Computed values

* ZrMn₆Ge₆ [#191]: r²SCAN atomic volume 14 Å3/atom [observed: volume = 14.27 Å³/atom (diffraction)]
* FeCl₃ [#71]: r²SCAN+U+rVV10 density 3.02 g cm⁻³, energy above the lowest-energy combination of other phases 63 meV/atom [observed: FeCl3 (R-3): density = 2.898 g/cm³ (298 K)]
* PaGe₃ [#221]: PBEsol, Reuss's bound at 300 K bulk modulus in the Reuss approximation at 300 K calculated with the PBEsol functional 112.4 GPa
* CoGaAlO₄ [#74]: r²SCAN+U net magnetic moment μ 0.0 μB/atom
* ZnBe2Cl6 [Fdd2]: GGA-PBE density 2.01 g cm⁻³, energy above the lowest-energy combination of other phases 8 meV/atom, crystal binding energy relative to isolated atoms 3.28 eV per atom
* CdZn₃S₄ [#215]: r²SCAN modulus of rigidity (G) 29 GPa, elastic modulus (E) 77 GPa
* Li₇GdAg₂ [#12]: r²SCAN (remark: the magnetic order is undecided) max. atomic moment 7.34 μB, μ_0M 0.00 T, absolute spin polarisation at the Fermi level 0.0 %, energy of the lowest non-ferromagnetic order relative to the ferromagnetic state -2 meV per magnetic atom
* ZnCl₂ [#227]: HSE06 calculated direct gap E_g^dir 5.76 eV
* Hf6CoBi2 [P-62m]: r²SCAN K_0 122 GPa
* Cs₃Bi₂Br₉ [#160]: r²SCAN+rVV10 ΔE_f -1.4 eV per atom
* Lu₂NbO₅(OH) [#7]: r²SCAN ΔE_f -3.1 eV per atom
* ThMnH₃ [#123]: r²SCAN max. atomic moment 2.40 μB, μ_0M 0.00 T, absolute spin polarisation at the Fermi level 0.0 %, energy of the lowest non-ferromagnetic order relative to the ferromagnetic state -17.2 meV per magnetic atom
* K2NaOF [P4/nmm]: an optimally tuned hybrid (PBE-based) min. direct gap minus E_g (optimally tuned hybrid DFT) 0.00 eV, tuned short-range Fock exchange fraction α 28.3 %, spread of the Wannier function used for tuning 1.14 Å²
* P₂Te₂O₉ [#9]: r²SCAN net magnetic moment μ 0.0 μB/atom
* ZrIrBi [F-43m]: r²SCAN+rVV10 atomic volume 22 Å3/atom
* KLaCu₂Sb₂ [#164]: LDA net magnetic moment μ 0.0 μB/atom
* TlYBr₄ [#13]: an optimally tuned hybrid (PBE-based) tuned short-range Fock exchange fraction α 43.5 %, spread of the Wannier function used for tuning 3.51 Å²
* Mg₃I₂Cl₄ [#64]: r²SCAN+rVV10 net magnetic moment μ 0.0 μB/atom
* Ta₃Mn₈Al₅ [#139], double counting: following, kelvin: 600: PBEsol+DMFT at 600 K magnetic-ion contribution to the states at the poorer edge of the DMFT gap (0 if there is no gap or a wide band sets it) 0.0 %
* C15 LuRh2 [Fd-3m], (100) surface: r²SCAN electron work function 3.8 eV
* CeMgF₆ [#225]: the RPA on the volume (on PBEsol's orbitals) RPA equilibrium volume 17.80 Å3/atom
* Rb₃As₇ [#160]: r²SCAN+rVV10 atomic volume 36 Å3/atom [observed: Rb3As7 (P21/c): volume = 33.38 Å³/atom (diffraction)]
* CsLi₃Te₂ [#12]: r²SCAN density 3.70 g cm⁻³, energy above the lowest-energy combination of other phases 17 meV/atom, crystal binding energy relative to isolated atoms 2.87 eV per atom
* Ni₃PtN [#221]: r²SCAN ΔE_f 0.0 eV per atom
* ZnMnF6 [R-3]: r²SCAN max. atomic moment 2.44 μB, μ_0M 0.37 T, energy of the lowest non-ferromagnetic order relative to the ferromagnetic state 1 meV per magnetic atom [observed: saturation moment per atom = 0.359 μB (LiSbF6 type, 4.2 K, magnetization vs 1/H)]
* Zr₂BeSiS [#187]: r²SCAN ΔE_f -1.2 eV per atom
* Ca₃BN₃ [#63]: HSE06 calculated direct gap E_g^dir 2.40 eV
* elpasolite Rb2NaAlF6 [Fm-3m]: HSE06 calculated VBM–CBM gap 9.5 eV
* CaY₃ON₃ [#123]: r²SCAN atomic volume 14 Å3/atom
* ε-Fe₃C: r²SCAN ΔE_f 0.1 eV per atom [observed: Fe3C (Pnma): formation enthalpy = 25.1 kJ/mol (298 K)]
* K₂Dy₄Cu₄S₉ [#12]: GGA-PBE (remark: 4f moments left out) net magnetic moment μ 0.0 μB/atom
* HAsO₃ [#102]: r²SCAN+rVV10 ΔE_f -1.1 eV per atom